| Compound | Symmetry | System | Theory | Result | experiment |
|---|---|---|---|---|---|
| orthorhombic AgCuAu2Sn2 | No. 71 | - | DFT (PBE) | lattice constant a 4.028 Å; unit-cell edge length b 4.277 Å; unit cell dimension c 13.85 Å; theoretical density 11.18 g/cm^3; ⟨d_NN⟩ 2.777 Å; closest atom–atom distance 2.747 Å | - |
| trigonal TaWS4 | No. 164 | Br on the S site (Br_S) (site 4 of 4), sublattice concentration 1/24 | r²SCAN+D3(BJ) | lattice constant a 3.248 Å; unit cell dimension c 24.75 Å; mean dopant-site bond length (CN = 3) 2.652 Å; ΔV_atom/V_atom 0.693 % | - |
| Sn5S2Se3 | R-3m | - | DFT (PBE) | lattice constant a 4.226 Å; unit cell dimension c 51.73 Å; theoretical density 5.571 g/cm^3; ⟨d_NN⟩ 2.980 Å; closest atom–atom distance 2.941 Å | - |
| RuNiGe2 | P21 | - | DFT (PBEsol) | lattice constant a 4.700 Å; unit-cell edge length b 4.760 Å; unit cell dimension c 4.740 Å; theoretical density 9.553 g/cm^3; ⟨d_NN⟩ 2.425 Å; ∠(a, c) of the conventional cell 90.10 ° | - |
| rhombohedral Zr2CN | No. 166 | Nb on the Zr site (Nb_Zr), sublattice concentration 1/14 | DFT (PBEsol) | lattice constant a 3.250 Å; unit cell dimension c 15.97 Å; mean dopant-site bond length (CN = 6) 2.270 Å; ΔV_atom/V_atom -0.962 % | - |
| hexagonal MoZrS4 | No. 187 | As on the S site (As_S) (next to 3 Mo), sublattice concentration 1/16 | PBE+D3(BJ) | lattice constant a 3.360 Å; unit cell dimension c 11.78 Å; mean dopant-site bond length (CN = 3) 2.586 Å; ΔV_atom/V_atom -0.706 % | - |
| orthorhombic Bi2Al4O9 | No. 55 | - | DFT (PBEsol) | lattice constant a 7.721 Å; unit-cell edge length b 8.157 Å; unit cell dimension c 5.726 Å | a = 7.712, b = 8.112, c = 5.708 Å (diffraction, on the paper's own axes) |
| FeB-type titanium monoboride | - | N on the B site (N_B), sublattice concentration 1/16 | DFT (PBE) | lattice constant a 6.100 Å; unit-cell edge length b 3.028 Å; unit cell dimension c 4.558 Å; mean dopant-site bond length (CN = 2) 1.750 Å; ΔV_atom/V_atom -1.248 % | - |
| wurtzite zinc monosulfide | No. 186 | Au on the Zn site (Au_Zn), 25% Au doping | DFT (PBEsol) | lattice constant a 3.796 Å; unit cell dimension c 6.348 Å; mean dopant-site bond length (CN = 4) 2.403 Å; ΔV_atom/V_atom 2.895 % | - |
| tetragonal Ba2NbSnO6 | No. 123 | - | DFT (PBE) | lattice constant a 4.202 Å; unit cell dimension c 8.478 Å | - |
| antifluorite diberyllium carbide | - | P on the C site (P_C), sublattice concentration 1/8 | DFT (r2SCAN) | lattice constant a 4.447 Å; mean dopant-site bond length (CN = 8) 2.087 Å; ΔV_atom/V_atom 8.512 % | - |
| monoclinic ordered Si0.5Ge0.5 | No. 15 | Sb on the Si site (Sb_Si), sublattice concentration 1/16 | DFT (PBE) | lattice constant a 8.014 Å; unit-cell edge length b 7.992 Å; unit cell dimension c 6.913 Å; mean dopant-site bond length (CN = 4) 2.630 Å; ΔV_atom/V_atom 2.485 % | - |